{"formula": "LiScSb", "sg": "P4/nmm", "xc": "DFT-r2SCAN", "shear modulus of elasticity [GPa]": 43, "E-modulus [GPa]": 103}
{"formula": "CuLiO", "sg": "I4/mmm, tetragonal", "xc": "DFT-r2SCAN", "calculated bandgap [eV]": 1.50}
{"formula": "Ca2MnF6", "sg": "P-3m1", "case": "(01-11) surface", "xc": "r2SCAN+U", "surface energy γ [J m-2]": 0.46}
{"formula": "2H-SnS2", "sg": "P-3m1", "xc": "r2SCAN+rVV10", "shear modulus of elasticity [GPa]": 23, "E-modulus [GPa]": 56}
{"formula": "silver aluminium telluride (AgAlTe₂)", "sg": "I-42d, tetragonal", "xc": "HSE06, with r2SCAN's spin-orbit correction", "calculated energy gap of the cell's light-absorbing material [eV]": 1.93, "lab value": "band gap = 2.35 eV"}
{"formula": "Hf2ZrN4", "sg": "Cmcm", "xc": "DFT-r2SCAN", "ρ [g/cm^3]": 9.99, "energy relative to competing phases [meV per atom]": -5, "E_coh per atom [eV per atom]": 7.22}
{"formula": "IrB3", "sg": "P63/mmc", "case": "(10-12) surface", "xc": "DFT-r2SCAN", "surface energy γ [J m-2]": 1.79}
{"formula": "Bi₂S₂Te", "sg": "R3m, rhombohedral", "xc": "r2SCAN+rVV10", "ΔEf [eV per atom]": -0.38}
{"formula": "Be₃Te₄Zn", "sg": "P-43m, cubic", "xc": "a photovoltaic cell's simulation (drift-diffusion, with HSE06's gap and AMSET on r2SCAN's bands)", "laser power converter efficiency at a wavelength of 638 nm [%]": 0.00}
{"formula": "B₂LaRh₂", "sg": "Fddd, orthorhombic", "xc": "DFT-r2SCAN", "ΔEf [eV per atom]": -0.76}
{"formula": "F₅InSr", "sg": "C2/c, monoclinic", "xc": "G0W0 from r2SCAN (with r2SCAN's spin-orbit coupling added)", "calculated direct QP gap (G₀W₀+SOC) [eV]": 8.68, "calculated offset of the smallest direct gap above the band gap in G0W0 with SOC [eV]": 0.00}
{"formula": "MgO₃V", "sg": "Cmcm, orthorhombic", "case": "u: 8.0, double counting: following, kelvin: 600", "xc": "r2SCAN+DMFT at 600 K with U = 8 eV, paramagnetic", "largest screened local moment along one axis from paramagnetic DMFT [Bohr magnetons]": 1.01, "largest single-axis instantaneous local moment from dynamical mean-field theory [Bohr magnetons]": 1.56}